Calculated properties

[SevenNet-0 (machine-learned potential)] nickeline (nickel arsenide), -2.4% biaxial strain in (0001), no Poisson relaxation: lowest optical phonon frequency at Γ (imaginary shown as negative) = 124.9 cm-1
[r²SCAN] VReSe4, sheet, on the lattice of VReS4: electron affinity (EA) = 4.04 eV
[PET-OMat-S (machine-learned potential)] Mg2GeSiN4 in Pc: formation energy = -0.93 eV atom⁻¹
[DFT-LDA] ordered MgSe0.25Te0.75 in P3m1, ε_biax = -0.5% in the (0001) plane: calculated Eg (direct) = 1.633 eV
[revPBE] Mn3FeSi4 in R3: volume per atom = 11.5 Å^3/atom
[PET-OMat-S (machine-learned potential)] Ba4Y2ScSbSe10 in Cm: lowest optical phonon frequency at Γ (imaginary shown as negative) = 24.26 cm-1
[HSE] ordered Mo0.5W0.5S2 in P-6m2, ε_biax = +0.5% in the (0001) plane: calculated band gap = 1.26 eV; vs experiment: unstrained Mo0.5W0.5S2 (alloy, P63/mmc): band gap 1.4 eV (photoluminescence at ambient conditions)
[r²SCAN] HfZrSn2Te8, sheet, +1.5% biaxial strain in its plane: workfunction = 5.34 eV